Computed values

Task: estimate the r2SCAN result for a two-dimensional (2D) nanosheet of ZrSnTe$_4$.
Answer: work function 5.35 eV

Task: estimate the LAK result for TaNb$_3$N$_4$ (P$\bar{6}$m2) (+1.5% uniaxial strain along [0001]).
Answer: calculated energy gap 0.00 eV

Task: estimate the r2SCAN result for 3R-MoSSe (R3m) (+2% uniaxial strain along [11-20]) (remark: doubtful).
Answer: average electron effective mass 0.63 mₑ

Q: What does PBE give for GaAlSb$_2$ (Cm) (+1.6% uniaxial strain along [001], other dimensions held)?
A: The average electron effective mass is 0.08 mₑ.

Task: estimate the WC result for NbHg$_6$ (Fm$\bar{3}$m).
Answer: density of states N(E) averaged over approximately E$_F$ ± 0.2 eV 0.890 states/eV per atom

In experiments on unstrained BaTiO3 (P4mm), the highest zone-centre phonon is 515 cm⁻¹ (single crystal, Raman).
Task: estimate the PBEsol result for cubic BaTiO$_3$ (+0.5% uniaxial strain along [110]) (remark: without LO-TO splitting).
Answer: ω$_{max}$(Γ) 466 cm-1

Measurements on ZnO (hexagonal (C6v), P63mc) find an electron mass of 0.28 m_e (single crystal).
Task: estimate the WC result for B1 ZnO.
Answer: average electron effective mass 0.18 mₑ

Q: What does r2SCAN give for Ba4PbTi5O15 (P4/mmm) (-1.5% uniaxial strain along [110])?
A: The energy relative to the unstrained structure is 2.833 meV per atom and the σ$_{uniaxial}$ (tensile > 0) is -4.567 GPa.

Task: estimate the GFN1-xTB (tight binding) result for Ti2VCN2 (C2/m) (-1.5% biaxial strain in the (100) plane).
Answer: energy relative to the unstrained structure 4.898 meV per atom and mean in-plane stress σ$_∥$ (positive = tensile) -6.511 GPa

Task: estimate the PBE0@PBE result for Ag$_6$STeI$_2$ (C2) (-0.75% uniaxial strain along [001]).
Answer: calculated minimum direct band gap 2.057 eV

Q: What does LAK give for Cu$_2$HfVO$_4$ (P4/mmm)?
A: The magnetic moment is 0.35 μB per atom.

Q: What does rVV10 give for InAuS (Pma2)?
A: The density is 6.895 g/cm^3, the ⟨d$_{NN}$⟩ is 2.439 Å and the mean bond length between the Au site and its 2 nearest neighbours is 2.331 Å.

Q: What does EAM (force field) give for Ti$_2$PdAu (Pmm2) (-0.75% uniaxial strain along [001])?
A: The volume is 17.2 A^3/atom.

Q: What does r2SCAN give for LiAuSb (F$\bar{4}$3m) (-1.5% uniaxial strain along [110])?
A: The density of states at the Fermi level is 0.406 states/eV per atom, the average Fermi velocity is 8.320 10⁵ m/s, the energy relative to the unstrained structure is 0.214 meV per atom and the σ$_{uniaxial}$ (tensile > 0) is -0.177 GPa.

Task: estimate the LDA result for Cr$_2$SbBr$_2$I (Pmm2).
Answer: density of states N(E) averaged over approximately E$_F$ ± 0.2 eV 0.512 states/eV per atom, spin polarization near E$_F$ 83.24 % and largest on-site spin moment 3.722 Bohr magnetons

In the lab, WSe2 (P63/mmc) shows a bulk modulus of 72 GPa.
Q: What does GFN1-xTB (tight binding) give for WSe2 (Pa-3)?
A: The B$_0$ is 300 GPa.

Task: estimate the PBE result for Pb2HfNbO6 (P4/mmm, No. 123).
Answer: lattice parameter a 4.116 Å, cell length c 8.251 Å, density 9.286 g/cm^3, ⟨d$_{NN}$⟩ 2.219 Å, distance from oxygen to the closest atom in its first coordination shell 2.029 Å and d$_{max}$ from O to its first coordination shell 2.096 Å

Task: estimate the PBE+D3(BJ) result for WMoSe$_4$ (P$\bar{6}$m2) (-1% biaxial strain in the (0001) plane).
Answer: total (electronic + ionic) dielectric constant 14.0

Task: estimate the r2SCAN+D3(BJ) result for AlBN$_2$ (Pmm2) (at 2 GPa).
Answer: lattice parameter a 2.741 Å, lattice parameter b 6.484 Å, cell length c 9.917 Å, density 2.480 g/cm^3, ⟨d$_{NN}$⟩ 1.539 Å and distance from nitrogen to the closest atom in its first coordination shell 1.413 Å

Task: estimate the GW (G0W0 from PBE) result for HgMgSeTe (R3m) (+4.5% shear strain between [11-20] and [0001]).
Answer: calculated energy gap 0.85 eV

Task: estimate the SevenNet-l3i5 (machine-learned potential) result for rock-salt InSb (Fm$\bar{3}$m) (+0.5% biaxial strain in the (001) plane).
Answer: energy relative to the unstrained structure 0.453 meV per atom and mean in-plane stress σ$_∥$ (positive = tensile) 0.497 GPa

Task: estimate the r2SCAN result for PbTi2NbO6 (R32).
Answer: density of states N(E) averaged over approximately E$_F$ ± 0.2 eV 0.300 states/eV per atom, spin polarization near E$_F$ 67.27 % and largest on-site spin moment 0.523 Bohr magnetons

Q: What does PBE give for CoNiO2 (P2/m)?
A: The largest on-site spin moment is 2.404 Bohr magnetons.

Q: What does AM05 give for V$_2$Si$_3$Ge (Amm2)?
A: The formation energy is -0.48 eV atom⁻¹.

Task: estimate the vdW-DF result for Sr2ZrRuO6 (I4/m).
Answer: magnetic moment 0.20 μB per atom

Task: estimate the PET-OMAD-S (machine-learned potential) result for Sn$_3$Ge (P$\bar{4}$m2) (-2.4% biaxial strain in the (001) plane, other dimensions held).
Answer: energy relative to the unstrained structure 11.31 meV per atom and mean in-plane stress σ$_∥$ (positive = tensile) -2.543 GPa

Experiment gives unstrained Fe (Im-3m) a band gap of 0 eV (a metal, no gap).
Q: What does PBE give for Fe (I4/mmm) (+1.6% uniaxial strain along [100], other dimensions held)?
A: The calculated energy gap is 0.00 eV.

Q: What does PBEsol give for VMo$_3$C$_2$ (Pc) (-1% biaxial strain in the (001) plane)?
A: The calculated energy gap is 0.00 eV.

Measurements on unstrained SrTiO3 (cubic perovskite, Pm-3m) find a highest zone-centre phonon of 546 cm⁻¹ (earlier experimental reports).
Task: estimate the PBE result for cubic perovskite SrTiO$_3$ (+1.5% biaxial strain in the (001) plane, other dimensions held) (remark: without LO-TO splitting).
Answer: ω$_{max}$(Γ) 493 cm-1

Task: estimate the PBEsol result for HgCu3S4 (Pm) (at 4.5 GPa).
Answer: calculated energy gap 0.00 eV

Task: estimate the PBEsol result for sinoite (Si$_2$N$_2$O) (+2.4% biaxial strain in the (001) plane).
Answer: d$_{max}$ from Si to its first coordination shell 1.754 Å and (001) out-of-plane strain -0.854 %

Task: estimate the PBEsol result for GaB$_2$P$_3$ (P3m1).
Answer: volume 14.1 A^3/atom